Compound & Space group & System & Functional & Remark & Result & measured \\
\hline
triclinic Mg₂CuAs₂O₈ & P1̄, triclinic & - & PBEsol+U+D3(BJ) & - & largest on-site spin moment 0.669 μ_B & - \\
monoclinic intermetallic SrYPt₂Ga₂ & C2/m, monoclinic & V_Sr⁰ defect, 24-atom supercell, elemental reference states & PET-OMat-S (machine-learned potential) & - & defect formation enthalpy ΔHf 3.0 eV & - \\
Ag5Cu3 & I4mm & (100) surface, 9.9 Å film & r2SCAN+SOC & - & E_vac − EF 4.2 eV & - \\
tetragonal yttrium palladium silicide (YPd₂Si₂) & I4/mmm, tetragonal & - & r²SCAN & - & computed energy gap 0.0 eV & band gap 0 eV (a metal, no gap) \\
InGa4N2As3 & R3m & (11-20) surface, 3.7 Å film & HSEsol & - & valence band maximum below the vacuum level 6.0 eV & - \\
triclinic Cs₂Fe₂TeI₇ & P1, triclinic & widely separated impurity pair & r2SCANh & not the ground state & computed widest band gap in the vicinity of the Fermi level 0.680 eV; computed E_LUMO − E_HOMO 0.680 eV; M_tot per cell 18 μ_B; largest on-site spin moment 3.770 μ_B & - \\
(110) tetragonal intermetallic VMoRu surface & P4/nmm, tetragonal & 8.5 Å thick film & SOGGA & doubtful: it includes the strain energy of another functional's geometry & surface energy 3.0 J/m2 & - \\
(010) orthorhombic intermetallic LuNi surface & Pnma, orthorhombic & 4.0 Å thick film & r2SCAN+rVV10 & - & E_vac − EF 3.5 eV & - \\
(010) monoclinic Rb₂P₂MnS₆ surface & P2₁/c, monoclinic & 12.2 Å thick film & r²SCAN & - & valence band maximum below the vacuum level 4.4 eV & - \\
(100) orthorhombic Pb₃Sn₂SeTe₄ surface & Imm2, orthorhombic & 8.9 Å thick film & HSE06 & - & avg. NN distance rNN 2.939 angstrom; film thickness t from the outermost nuclear positions 6.921 angstrom; shortest interatomic contact 2.728 angstrom & - \\
orthorhombic sodium trithiophosphate & Cmc2₁, orthorhombic & Pᵢ⁰ defect, cell size N_atoms = 32 & HSE06 & - & greatest distance moved by any host atom 0.935 angstrom & - \\
tetragonal gadolinium manganese silicide (GdMn₂Si₂) & I4/mmm, tetragonal & (100) slab, 7.7 Å thick film & HSE06 & - & net spin moment 2.9 μB per atom & - \\
orthorhombic scandium lithium silver selenide (Sc₂LiAgSe₄) & Ima2, orthorhombic & - & PET-OMat-S (machine-learned potential) & - & polycrystalline shear modulus in the Voigt-Reuss-Hill approximation 25.96 GPa; VRH-averaged elastic modulus E 67.27 GPa; maximum zone-centre vibrational frequency of the computational cell 375.8 1/cm; mixing enthalpy with respect to P4̄21m ScAgSe₂ and P4̄21m ScLiSe₂ -1.109 meV per atom; Poisson's ratio from the Hill-averaged bulk and shear moduli 0.296; longitudinal sound speed in the polycrystalline material 4.236 km s⁻¹ & - \\
monoclinic In₂Ga₆Se₇S & Cm, monoclinic & 2D sheet, 1-layer & HSE06+D3 & - & CBM depth below vacuum 3.6 eV & - \\
Ca3YZr2N6 & C2/m & (010) surface, 5.0 Å film & PBEsol & - & E_vac − EF 3.7 eV & - \\
Ag3ZnIn8 & - & (111) film, about 11 Å thick, with Ga for the outermost In & PBEsol & - & electronic DOS in a window of about ±0.2 eV centered on the Fermi energy 0.414 states/eV per atom & - \\